Relaxed structures from a DFT study of Hf on Sb's site in Sb2Se3 (Pnma)

They can include metastable forms and reference structures, such as a clean host or a free molecule. Learned potentials proposed many of the starting structures, and made any amorphous part.

A periodic cell (HfSb23Se36, charge +1), relaxed in HSE06:
60
Lattice="0 0 -11.609 0 -11.9659 0 -12.0115 0 0" pbc="T T T"
Se -10.04 -9.607 -11.262
Sb -4.415 -0.823 -11.254
Sb -4.279 -8.887 -11.235
Sb -4.305 -4.859 -11.167
Se -10.472 -1.177 -10.959
Se -10.502 -5.022 -10.882
Se -6.682 -8.996 -10.243
Se -6.823 -0.788 -10.239
Se -6.675 -4.926 -10.143
Sb -11.461 -11.086 -9.673
Sb -11.675 -3.059 -9.59
Se -3.522 -10.907 -9.43
Se -3.522 -6.916 -9.428
Se -3.597 -2.858 -9.414
Sb -11.576 -6.885 -9.339
Se -9.467 -11.067 -7.952
Se -9.391 -7.125 -7.989
Se -9.534 -3.041 -8.011
Sb -5.593 -10.891 -7.764
Sb -5.6 -6.901 -7.785
Sb -5.648 -2.919 -7.758
Se -0.499 -5.213 -7.471
Se -0.606 -9.051 -7.203
Se -0.619 -1.038 -7.246
Se -4.433 -8.894 -6.457
Se -4.489 -4.894 -6.458
Se -4.49 -0.921 -6.414
Sb -10.206 -5.054 -6.217
Sb -10.264 -1.099 -6.207
Sb -10.251 -9.097 -6.139
Sb -1.661 -11.033 -5.476
Sb -1.724 -7.112 -5.28
Se -7.515 -10.901 -5.17
Se -7.508 -6.929 -5.169
Sb -1.783 -3.009 -5.233
Se -7.572 -2.928 -5.115
Se -11.369 -3.16 -4.391
Se -11.375 -11.05 -4.302
Se -11.358 -7.021 -4.297
Sb -6.354 -8.916 -3.817
Sb -6.423 -4.928 -3.784
Sb -6.482 -0.919 -3.724
Se -2.461 -9.025 -3.568
Se -2.461 -1.087 -3.564
Se -2.507 -5.036 -3.506
Se -8.448 -8.982 -2.233
Se -8.559 -4.944 -2.225
Se -8.565 -0.811 -2.083
Sb -0.315 -9.032 -2.031
Sb -0.401 -5.039 -1.92
Sb -0.339 -1.061 -1.931
Se -5.39 -10.852 -1.538
Se -5.395 -6.906 -1.494
Se -5.449 -2.922 -1.499
Se -1.482 -11.029 -0.67
Se -1.455 -7.078 -0.604
Se -1.548 -3.004 -0.589
Sb -7.755 -6.947 -0.466
Hf -7.723 -10.85 -0.365
Sb -7.79 -2.976 -0.425

A periodic cell (HfSb23Se36, charge +1), relaxed in r2SCAN+rVV10 with forces of up to 0.12 eV/Å left:
60
Lattice="0 0 -11.609 0 -11.9659 0 -12.0115 0 0" pbc="T T T"
Se -10.068 -9.57 -11.254
Sb -4.265 -8.905 -11.233
Sb -4.289 -4.878 -11.154
Sb -4.391 -0.835 -11.246
Se -10.459 -1.152 -10.969
Se -10.494 -5.036 -10.907
Se -6.7 -9.014 -10.251
Se -6.835 -0.785 -10.249
Se -6.688 -4.927 -10.133
Sb -11.512 -11.074 -9.664
Sb -11.69 -3.068 -9.593
Se -3.491 -10.913 -9.404
Sb -11.593 -6.917 -9.36
Se -3.494 -6.933 -9.401
Se -3.574 -2.866 -9.387
Se -9.456 -11.053 -7.977
Se -9.362 -7.135 -8.025
Se -9.501 -3.033 -8.036
Sb -5.622 -10.894 -7.756
Sb -5.629 -6.907 -7.779
Sb -5.678 -2.919 -7.747
Se -0.529 -5.197 -7.491
Se -0.628 -1.046 -7.261
Se -0.62 -9.045 -7.219
Se -4.425 -8.895 -6.448
Se -4.485 -4.896 -6.446
Se -4.482 -0.919 -6.401
Sb -10.192 -5.058 -6.24
Sb -10.247 -1.093 -6.209
Sb -10.237 -9.082 -6.144
Sb -1.68 -11.029 -5.464
Sb -1.738 -7.1 -5.277
Se -7.516 -10.904 -5.185
Se -7.508 -6.938 -5.183
Sb -1.802 -3.001 -5.223
Se -7.57 -2.932 -5.133
Se -11.357 -3.151 -4.388
Se -11.36 -11.048 -4.291
Se -11.344 -7.009 -4.291
Sb -6.317 -8.923 -3.82
Sb -6.392 -4.933 -3.792
Sb -6.442 -0.924 -3.735
Se -2.48 -9.024 -3.549
Se -2.529 -5.035 -3.48
Se -2.485 -1.066 -3.537
Se -8.581 -4.947 -2.255
Se -8.451 -9.003 -2.242
Se -8.563 -0.793 -2.098
Sb -0.287 -9.024 -2.027
Sb -0.367 -5.031 -1.91
Sb -0.306 -1.057 -1.92
Se -5.432 -10.862 -1.518
Se -5.381 -6.913 -1.508
Se -5.427 -2.929 -1.512
Se -1.486 -11.02 -0.658
Se -1.455 -7.071 -0.588
Se -1.551 -2.996 -0.572
Sb -7.769 -6.948 -0.471
Sb -7.801 -2.976 -0.438
Hf -7.784 -10.856 -0.349

A periodic cell (HfSb23Se36, charge +1), relaxed in DD-RSH-CAM:
60
Lattice="0 0 -11.609 0 -11.9659 0 -12.0115 0 0" pbc="T T T"
Sb -4.406 -0.828 -11.257
Se -10.066 -9.564 -11.247
Sb -4.284 -8.903 -11.243
Sb -4.297 -4.873 -11.169
Se -10.46 -1.15 -10.969
Se -10.499 -5.03 -10.901
Se -6.694 -9 -10.235
Se -6.817 -0.806 -10.227
Se -6.672 -4.927 -10.137
Sb -11.484 -11.076 -9.665
Sb -11.665 -3.064 -9.59
Se -3.515 -10.91 -9.425
Se -3.518 -6.93 -9.424
Se -3.597 -2.863 -9.412
Sb -11.57 -6.896 -9.344
Se -9.465 -11.055 -7.961
Se -9.369 -7.132 -7.995
Se -9.515 -3.033 -8.015
Sb -5.6 -10.892 -7.758
Sb -5.608 -6.904 -7.779
Sb -5.654 -2.924 -7.748
Se -0.512 -5.194 -7.481
Se -0.615 -1.042 -7.256
Se -0.605 -9.044 -7.22
Se -4.429 -8.895 -6.45
Se -4.486 -4.898 -6.448
Se -4.483 -0.922 -6.41
Sb -10.201 -5.059 -6.231
Sb -10.254 -1.092 -6.204
Sb -10.247 -9.088 -6.139
Sb -1.668 -11.025 -5.476
Sb -1.725 -7.108 -5.285
Se -7.518 -10.907 -5.18
Se -7.509 -6.938 -5.174
Sb -1.788 -3 -5.234
Se -7.573 -2.934 -5.125
Se -11.363 -3.155 -4.393
Se -11.372 -11.048 -4.298
Se -11.351 -7.01 -4.297
Sb -6.352 -8.926 -3.814
Sb -6.416 -4.934 -3.788
Sb -6.471 -0.927 -3.731
Se -2.468 -9.025 -3.566
Se -2.466 -1.067 -3.561
Se -2.507 -5.037 -3.506
Se -8.456 -8.994 -2.224
Se -8.563 -4.947 -2.233
Se -8.567 -0.819 -2.093
Sb -0.305 -9.022 -2.03
Sb -0.386 -5.032 -1.918
Sb -0.326 -1.055 -1.929
Se -5.417 -10.861 -1.533
Se -5.398 -6.913 -1.504
Se -5.449 -2.928 -1.505
Se -1.485 -11.019 -0.669
Se -1.453 -7.07 -0.595
Se -1.542 -2.998 -0.582
Sb -7.762 -6.95 -0.459
Sb -7.797 -2.98 -0.423
Hf -7.765 -10.868 -0.338
